First-principles data

S$_{7}$SeSn$_{4}$ (R3m, #160) | DFT (LDA) | theoretical largest energy gap near the Fermi level: 0.773 eV | theoretical energy separation between the highest filled and lowest empty states: 0.773 eV
potassium barium silicide (K$_{2}$BaSi$_{4}$) (Ima2, #46) | DFT-PBE | theoretical largest energy gap near the Fermi level: 1.185 eV | theoretical energy separation between the highest filled and lowest empty states: 1.185 eV
SeTeZr (P$\bar{3}$m1, #164), As dopant on a Se site, sublattice concentration 1/8 | PBE+D3(BJ) | DOS within ~0.4 eV of E$_{F}$: 0.280 states/eV per atom
CO$_{2}$Ti$_{2}$ (I$\bar{4}$m2, #119), free-standing 2D crystal, 3-layer slab | MACE-MPA-0+D3(BJ) (machine-learned potential) | cleavage energy E$_{cl}$: 1.02 J/m2
zinc (Zn), (10$\bar{1}$0) surface slab, ≈12-Å-thick layer | DFT-PBE | a: 2.656 Å | b-axis lattice constant: 4.904 Å | mean nearest-neighbour distance: 2.656 Å
lanthanum vanadium germanide (LaVGe$_{3}$) (P6$_{3}$/mmc, #194) | WC | DOS within ~0.4 eV of E$_{F}$: 0.479 states/eV per atom
hexagonal gadolinium chloride, Sr dopant on a Gd site, doped with 16.7% strontium | DFT-PBE | theoretical largest energy gap near the Fermi level: 2.030 eV | theoretical energy separation between the highest filled and lowest empty states: 0.000 eV
copper gallium telluride (CuGaTe$_{2}$) (R$\bar{3}$m, #166), (11$\bar{2}$0) slab, slab thickness = 4.0 Å | DFT-PBEsol | electron affinity (EA): 3.72 eV
intermetallic PtSn$_{4}$ (Ccce, #68), (001) slab, slab thickness = 6.4 Å | DFT-PBEsol | WF: 4.18 eV [observed: PtSn4 (orthorhombic PtSn4, Ccce): work function 4.7 eV (film, (010) face, photoemission secondary electron cut-off)]
As$_{2}$B$_{6}$N$_{3}$P (P31m, #157), (10$\bar{1}$0) slab, slab thickness = 8.9 Å | DFT-PBE | valence band maximum below the vacuum level: 4.49 eV
calcium cobalt arsenide (CaCo$_{2}$As$_{2}$) (I4/mmm, #139) | DFT-PBE | DOS within ~0.4 eV of E$_{F}$: 0.636 states/eV per atom | DOS spin polarization near E$_{F}$: 8.18 % | maximum local spin moment: 0.662 μB [observed: ordered moment 0.37 μB (for Co, 10 K, saturation magnetisation)]
GeSn4SiN8 (Pm) | DFT-PBE | average distance d$_{avg}$ from Si to the 4 nearest atoms: 1.803 Å | average distance d$_{avg}$ from Sn to the 4 nearest atoms: 2.044 Å